Task: estimate the GGA-PBEsol result for the (110) surface plane of InPd2Zr (space group P4/mmm, tetragonal) (4.8 Å thick layer).
Answer: specific surface energy 1.2 J/m2

Task: estimate the GGA-PBEsol result for a mercury dopant on a zinc site in Rh4ScZnZr2 (space group R-3m, rhombohedral) (1 of 4 replaced).
Answer: density of electronic states g(E) within roughly 0.4 eV on either side of the Fermi level 0.577 states/eV per atom

Q: What does r2SCAN meta-GGA give for an iodine dopant on a tellurium site (site 2 of 3) in ordered ZnS0.25Te0.75 (space group R3m, rhombohedral) (1 of 12 replaced)?
A: The lattice constant a is 4.230 Å, the unit-cell parameter c is 41.33 Å, the average bond length at the dopant site (4 nearest neighbors) is 2.872 Å and the volume change per atom is 1.612 %.

Task: estimate the PBEsol+DMFT result for Fe3AuN (space group Pm-3m).
Answer: calculated band gap 0.0 eV

Task: estimate the optPBE-vdW result for Sb substituting for Se in Pb2Cd2S3Se (space group R-3m) (1 in 4) (remark: doubtful: it includes the strain energy of another functional's geometry).
Answer: substitution energy E_sub 2.3 eV

Q: What does r²SCAN+SOC give for a mercury dopant on a gallium site in GaLaPd (space group P-6m2, hexagonal) (1 of 12 replaced) (remark: doubtful: it includes the strain energy of another functional's geometry)?
A: The substitution energy E_sub is 0.3 eV.

Q: What does GGA-PBEsol give for Ge3HfLa (space group P63/mmc, hexagonal)?
A: The density of electronic states g(E) within roughly 0.4 eV on either side of the Fermi level is 0.257 states/eV per atom.

Task: estimate the HSEsol result for the (110) surface of HfTiMoCo (space group F-43m) (4.4 Å film).
Answer: work function φ 4.2 eV

Q: What does BEEF-vdW give for GeHgS (space group Pmn21, orthorhombic) (remark: doubtful: it relaxed to a cell whose proportions differ from the given one's by over 8%)?
A: The calculated band gap is 1.2 eV.

Task: estimate the GGA-PBEsol result for a neutral selenium antisite on the tellurium site in CdSeTe2Zn2 (space group C222, orthorhombic) (pure-element reservoirs, 24-atom supercell).
Answer: E_f -0.4 eV

Q: What does r2SCAN meta-GGA give for FeS4Sc2 (space group I41/amd, tetragonal)?
A: The density of electronic states g(E) within roughly 0.4 eV on either side of the Fermi level is 0.399 states/eV per atom, the spin polarization P close to the Fermi level is -98.47 % and the maximum atom-resolved spin moment is 3.391 μ_B.

Q: What does HSE06 hybrid DFT give for the (100) surface of Cu2HfS3 (space group P21/m) (18.1 Å film)?
A: The calculated Eg (direct) is 1.466 eV.

Q: What does r²SCAN+SOC give for an antimony dopant on an indium site in Bi2Te3-type In2Te3 (space group R-3m, rhombohedral) (1 of 14 replaced) (remark: doubtful: it includes the strain energy of another functional's geometry)?
A: The substitution energy E_sub is 0.1 eV.

Task: estimate the PBEsol+DMFT result for Al4CoNi3 (space group P4/mmm, tetragonal).
Answer: largest persistent d-electron local moment in the paramagnet 0.331 μ_B and maximum short-time (τ = 0) d-shell moment 1.324 μ_B

Q: What does PET-OMat-S (machine-learned potential) give for the (100) surface plane of MoRuV (space group P4/nmm, tetragonal) (7.5 Å thick layer)?
A: The specific surface energy is 2.8 J/m2.

Q: What does GGA-PBEsol give for Mo4AsP7 (space group P1)?
A: The average volume per atom is 15 Å3/atom.

Q: What does HSE06 hybrid DFT give for Pt substituting for Mg in MgCu2SiS4 (space group Pmn21) (1 in 4)?
A: The calculated widest DOS gap near the Fermi level EF is 1.836 eV and the calculated ε(lowest unoccupied) − ε(highest occupied) is 0.631 eV.
Experiment gives undoped MgCu2SiS4 (Pmn21) a band gap of 3.2 eV (powder, UV/Vis/NIR diffuse reflectance).

Task: estimate the r²SCAN+SOC result for the (11-20) surface plane of MoTa3W2 (space group P3m1, trigonal) (4.6 Å thick layer) (remark: doubtful: it includes the strain energy of another functional's geometry).
Answer: specific surface energy 3.0 J/m2

Q: What does HISS give for a neutral vacant titanium site (site 3 of 4) in In2Ti9Zn (space group P4/mmm, tetragonal) (24-atom simulation cell)?
A: The density of electronic states g(E) within roughly 0.4 eV on either side of the Fermi level is 0.773 states/eV per atom.

Q: What does HISS give for the (110) surface plane of IrTaZn2 (space group F-43m, cubic) (10.9 Å thick layer) (remark: doubtful: it includes the strain energy of another functional's geometry)?
A: The specific surface energy is 2.2 J/m2.

Q: What does HSE06 hybrid DFT give for a neutral aluminum antisite on the sodium site in a sheet of AlNaP2Se6 (40-atom simulation cell)?
A: The electron affinity is 3.9 eV.

Task: estimate the PET-OMat-S+D3(BJ) (machine-learned potential) result for a neutral selenium antisite on the sulfur site in ordered HgS0.25Se0.75 (space group Pmm2, orthorhombic) (pure-element reservoirs, 32-atom supercell).
Answer: E_f 0.1 eV

Task: estimate the DFT-LDA result for AgAuPt2Sc4 (space group R-3m, rhombohedral).
Answer: density of electronic states g(E) within roughly 0.4 eV on either side of the Fermi level 0.773 states/eV per atom

Task: estimate the MACE-MPA-0+D3(BJ) (machine-learned potential) result for a phosphorus dopant on a selenium site in CdSSe2Zn2 (space group I-4m2, tetragonal) (1 of 10 replaced).
Answer: substitution energy E_sub 1.3 eV